Simulation summary

compound; space group; functional; remark; result; experimental value
Ge6SSe4Te; #156; PBEsol; -; "shear modulus (Hill average) 30.96 GPa; Young's modulus (Hill average) 76.49 GPa; elastic constant C11 114.9 GPa; elastic constant C12 25.45 GPa; elastic constant C13 29.56 GPa"; -
Nb3Mo; #71; SevenNet-0 (machine-learned potential); -; "shear modulus (Hill average) 18.97 GPa; Young's modulus (Hill average) 55.17 GPa; Poisson's ratio (Hill average) 0.454; longitudinal speed of sound in a polycrystal 5.053 km/s; transverse speed of sound in a polycrystal 1.467 km/s; elastic Debye temperature 191.3 K"; Nb3Mo (alloy, Im-3m): Debye temperature 305 K (calorimetric, low-temperature specific heat)
TaV2S5Se; #156; r2SCAN+D3(BJ); doubtful; "shear modulus (Hill average) 31.76 GPa; Young's modulus (Hill average) 78.63 GPa; elastic constant C11 181.9 GPa; elastic constant C12 54.29 GPa; elastic constant C13 10.09 GPa; elastic constant C33 47.27 GPa"; -
Nb3Mo3AgAl; #25; PET-OMat-S (machine-learned potential); -; "shear modulus (Hill average) 50.14 GPa; Young's modulus (Hill average) 136.8 GPa; Poisson's ratio (Hill average) 0.364; longitudinal speed of sound in a polycrystal 5.210 km/s; transverse speed of sound in a polycrystal 2.408 km/s; elastic Debye temperature 315.1 K"; -
MgNbNi2; #123; LDA; -; "shear modulus (Hill average) 64.83 GPa; Young's modulus (Hill average) 169.6 GPa; elastic constant C11 214.8 GPa; elastic constant C12 103.9 GPa; elastic constant C13 123.5 GPa; elastic constant C33 193.2 GPa"; -
ordered Cd0.5Hg0.25Zn0.25Se0.75S0.25; #25; Stillinger-Weber (force field); -; "shear modulus (Hill average) 29.85 GPa; Young's modulus (Hill average) 76.98 GPa; highest zone-centre vibration of the computed cell 418.6 cm⁻¹; energy of mixing from Cd2HgZnSe4 and Cd2HgZnS4 in the Pmm2 structure 4.171 meV/atom; Poisson's ratio (Hill average) 0.289; longitudinal speed of sound in a polycrystal 4.050 km/s"; -
CaMg6Sc; #187; PET-OMat-S (machine-learned potential); -; "shear modulus (Hill average) 17.64 GPa; Young's modulus (Hill average) 45.18 GPa; elastic constant C11 56.19 GPa; elastic constant C12 29.91 GPa; elastic constant C13 15.63 GPa; elastic constant C33 73.96 GPa"; -
RuRhP; #216; SevenNet-l3i5 (machine-learned potential); -; "shear modulus (Hill average) 55.54 GPa; Young's modulus (Hill average) 155.3 GPa; elastic constant C11 401.7 GPa; elastic constant C12 180.0 GPa; elastic constant C44 33.60 GPa; Poisson's ratio (Hill average) 0.398"; -
Mg4Cd2TeSe5; #1; PET-OMAD-S (machine-learned potential); -; "shear modulus (Hill average) 12.76 GPa; Young's modulus (Hill average) 35.02 GPa; highest zone-centre vibration of the computed cell 283.1 cm⁻¹; energy of mixing from Mg2CdTe3 and Mg2CdSe3 in the Cmc21 structure 7.387 meV/atom; Poisson's ratio (Hill average) 0.372; longitudinal speed of sound in a polycrystal 3.867 km/s"; -
K2O; #136; PET-OMAD-S (machine-learned potential); -; "shear modulus (Hill average) 12.97 GPa; Young's modulus (Hill average) 33.31 GPa; elastic constant C11 33.16 GPa; elastic constant C12 25.68 GPa; elastic constant C13 13.42 GPa; elastic constant C33 61.99 GPa"; -
TaNbCu3Ru3; #99; PET-OMAD-S (machine-learned potential); -; "shear modulus (Hill average) 77.04 GPa; Young's modulus (Hill average) 205.3 GPa; elastic constant C11 277.0 GPa; elastic constant C12 169.1 GPa; elastic constant C13 178.1 GPa; elastic constant C33 238.7 GPa"; -
Sr3BeN2O; #123; PET-OMAD-S (machine-learned potential); -; "shear modulus (Hill average) 37.02 GPa; Young's modulus (Hill average) 95.63 GPa; elastic constant C11 140.6 GPa; elastic constant C12 38.55 GPa; elastic constant C13 40.77 GPa; elastic constant C33 169.8 GPa"; -
KNaAsH; P3m1; PET-OMat-S (machine-learned potential); -; "shear modulus (Hill average) 7.07 GPa; Young's modulus (Hill average) 18.30 GPa; elastic constant C11 36.47 GPa; elastic constant C12 15.53 GPa; elastic constant C13 4.04 GPa; elastic constant C33 21.79 GPa"; -
MnRhPtZn; F-43m; PET-OMat-S (machine-learned potential); -; "shear modulus (Hill average) 72.67 GPa; Young's modulus (Hill average) 191.4 GPa; elastic constant C11 230.8 GPa; elastic constant C12 145.5 GPa; elastic constant C44 103.8 GPa; Poisson's ratio (Hill average) 0.317"; -
CsTlIn2Cl4; #10; SevenNet-0 (machine-learned potential); -; "shear modulus (Hill average) 6.68 GPa; Young's modulus (Hill average) 18.18 GPa; Poisson's ratio (Hill average) 0.360; longitudinal speed of sound in a polycrystal 2.723 km/s; transverse speed of sound in a polycrystal 1.273 km/s; elastic Debye temperature 129.6 K"; -
NaLiZnPbSe4; #7; PET-OMat-S (machine-learned potential); -; "shear modulus (Hill average) 9.99 GPa; Young's modulus (Hill average) 26.66 GPa; Poisson's ratio (Hill average) 0.334; longitudinal speed of sound in a polycrystal 3.001 km/s; transverse speed of sound in a polycrystal 1.497 km/s; elastic Debye temperature 163.1 K"; -